First-principles data

Within Buckingham (force field), TiO2 [P6222] (started as P6222) is found to have a volume of 21.4 Å³ per atom. As measured, TiO2 (P42/mnm) has a volume of 10.41 Å³/atom (diffraction).
In₆WO₁₂ [R3̄] (+2.4% uniaxial strain along [0001]) was studied in PET-OMAD-S (machine-learned potential), where its volume equals 12.5 Å³ per atom. Experimentally, unstrained In6WO12 (R-3) has a volume of 12.19 Å³/atom (diffraction).
Within r²SCAN, PdAu2In [P3m1] (-2.25% uniaxial strain along [11-20]) (remark: doubtful) is found to have an energy relative to the unstrained cell of -0.676 meV/atom.
Within r²SCAN, SrAu4Sn [F-43m] is found to have a volume of 21.5 Å³ per atom.
Within PBEsol+DMFT, delafossite PdCoO2 [R-3m] is found to have a largest lasting moment of a d shell in the paramagnet of 0.059 μB, a largest instantaneous moment of a d shell of 1.030 μB and a mass enhancement of the quasiparticles of 1.226.
KH₂PO₃S [Cm] (+1% biaxial strain in the (001) plane) was studied in GGA-PBEsol (remark: doubtful), where its hole mass (harmonic mean over directions) equals 6.945 m_e.
Within TASK, CoPSe (cobalt phosphoselenide) [P2₁/c] (+2.4% biaxial strain in the (100) plane) is found to have a computed smallest direct gap of 0.821 eV.
InGeTe₃ [P3̄1m] (+1% biaxial strain in the (0001) plane, other dimensions held) was studied in HSE, where its computed band gap equals 0.84 eV.
CaLuSeS [P4mm] was studied in GGA-PBEsol (remark: without LO-TO splitting), where its highest zone-center phonon equals 320 cm⁻¹.
ZrWS₃Se [Pm] (+3% uniaxial strain along [001]) was studied in r2SCAN+rVV10, where its density of states within about 0.2 eV of the Fermi level equals 0.588 states/eV per atom, its energy relative to the unstrained cell equals 8.112 meV/atom and its uniaxial stress, positive in tension equals 4.122 GPa.
Within mBJ, Cd₂HfTiO₆ [R3] is found to have a computed smallest direct gap of 4.520 eV.
Within MACE-MPA-0 (machine-learned potential), CaMn₂P₂ [I4/mmm] (-1% biaxial strain in the (001) plane) is found to have a volume of 14.7 Å³ per atom.
Within r²SCAN, SrGeS₂ [P4/mmm] is found to have a volume of 24.1 Å³ per atom.
C4Cl3CoO4Ge [R3] (at 1 GPa) was studied in HSE06+D3(BJ), where its volume equals 17.9 Å³ per atom.
C₃H₆N₆O₅ [P2₁/c] was studied in PBEsol+D3(BJ), where its computed band gap equals 2.07 eV.
CoPdSi₄ [R3̄m] was studied in DFT-LDA, where its density of states within about 0.2 eV of the Fermi level equals 0.185 states/eV per atom.
KAgCl₃ [R3̄c] (+0.8% biaxial strain in the (0001) plane) was studied in HSE, where its computed band gap equals 0.00 eV.
Within PET-OMat-S (machine-learned potential), Ag₂CuIn₂ [C2/m] is found to have a lowest optical phonon at the zone centre (negative if imaginary) of 36.85 cm⁻¹.
Sr₈AuN₄ [R3̄m] was studied in PET-OMAD-S (machine-learned potential), where its volume equals 27.8 Å³ per atom.
Within GGA-PBEsol, MgTiF6 [R-3] is found to have a computed smallest direct gap of 4.721 eV.
K5PdAgO2 [P4/mmm] (-1% uniaxial strain along [001]) was studied in HSE, where its lattice constant a equals 5.360 Å, its lattice constant c equals 9.201 Å, its density equals 2.775 g/cm³, its mean distance to the nearest neighbour equals 2.582 Å, its shortest distance from O to its first shell of neighbours equals 2.054 Å and its longest distance from O to its first shell of neighbours equals 2.054 Å.
Heusler MnNi2Sb [Fm-3m] was studied in GGA-PBEsol, where its computed band gap equals 0.00 eV.
BaHSI [P63mc] was studied in MS-B86bl, where its electron effective mass equals 0.87 electron masses.
K₆GaBAs₄ [C2] was studied in HSE, where its density equals 2.430 g/cm³, its mean distance to the nearest neighbour equals 2.668 Å, its lattice constant a equals 10.97 Å, its lattice constant b equals 9.360 Å, its lattice constant c equals 8.656 Å and its β of the conventional cell equals 109.0 °.
Within PET-MAD-S 1.6 (machine-learned potential), Cd5Hg2Te7 [R3m] (+1.5% biaxial strain in the (0001) plane) is found to have an energy relative to the unstrained cell of 3.188 meV/atom and a mean in-plane stress, positive in tension of 0.982 GPa.
Within r2SCAN+D3(BJ), C₆H₁₈SSi₂ [C2/c] (at 6 GPa) is found to have a volume of 7.4 Å³ per atom. Measurements on C6H18SSi2 (C2/c) at ambient pressure find a volume of 10.43 Å³/atom (100 K, diffraction).
Within MN12-SX, antifluorite magnesium germanide (+2% uniaxial strain along [001], other dimensions held) is found to have an onset of strong absorption (10 per μm) of 1.652 eV, a reflectance at 589 nm of 52.59 %, a refractive index at 589 nm of 5.873, an extinction coefficient at 589 nm of 1.521, a refractive index at 193 nm of 0.446 and an extinction coefficient at 193 nm of 1.949. When unstrained Mg2Ge (Fm-3m) is measured, the refractive index is 3.73.
Within DFT-LDA, Fe₁₂Co₃Ni [Pm3̄m] is found to have a magnetic moment of 2.26 μB per atom.
Within rev-vdW-DF2, MoSn₃S₇Te [P3m1] is found to have a volume of 22.7 Å³ per atom.
Co₅Ti₆ [Immm] was studied in PET-OMat-S (machine-learned potential), where its bulk modulus equals 150 GPa.
Within GLLB-SC, 6H-silicon carbide (+5.4% shear strain between [11-20] and [1-100]) is found to have a hole mass (harmonic mean over directions) of 0.678 m_e. Experiment gives unstrained SiC (6H, P63mc) a hole mass of 1 m_e.
TiCuAg [P6/mmm] was studied in r²SCAN, where its formation energy equals 0.07 eV per atom.